monoclinic MnCdSe2 (Cm, #8); PET-OMat-S (machine-learned potential); V/N: 27.8 Å³ per atom
PbTiO2S (Pmm2); rev-vdW-DF2; V/N: 16.4 Å³ per atom
Hf3SnO8 (Amm2); DFT (LDA); V/N: 10.7 Å³ per atom
cubic InCa3 (Fm-3m, #225), biaxially strained by -1% in the (001) plane; DFT (PBEsol); V/N: 31.0 Å³ per atom
orthorhombic Al2InSbAs2 (Imm2, #44); DFT (r2SCAN); V/N: 26.7 Å³ per atom
HfO2 (Pca21), -1.5% biaxial strain in the (001) plane; CHGNet 0.3.0 (machine-learned potential); V/N: 11.1 Å³ per atom; vs experiment: unstrained HfO2 (P21/c): volume 11.53 Å³/atom (diffraction)
cubic NiCdAg3Se4 (P-43m, #215), -0.5% uniaxial strain parallel to [001]; DFT (PBE); V/N: 25.4 Å³ per atom
rhombohedral Bi2LiAgO6 (R3, #146); PBEsol+D3(BJ); V/N: 12.9 Å³ per atom
rhombohedral GeSi3 (R3m, #160); MACE-MPA-0 (machine-learned potential); V/N: 21.1 Å³ per atom
orthorhombic InBr (Cmcm, #63); r2SCAN+rVV10; V/N: 31.3 Å³ per atom; vs experiment: volume 32.67 Å³/atom (diffraction)
hexagonal TiC (P63/mmc, #194); GFN1-xTB (tight binding); V/N: 11.6 Å³ per atom; vs experiment: TiC (Fm-3m): volume 10.13 Å³/atom (diffraction)
monoclinic SiGeO4 (P21/c, #14), biaxially strained by +0.75% in the (001) plane; DFT (r2SCAN); V/N: 8.6 Å³ per atom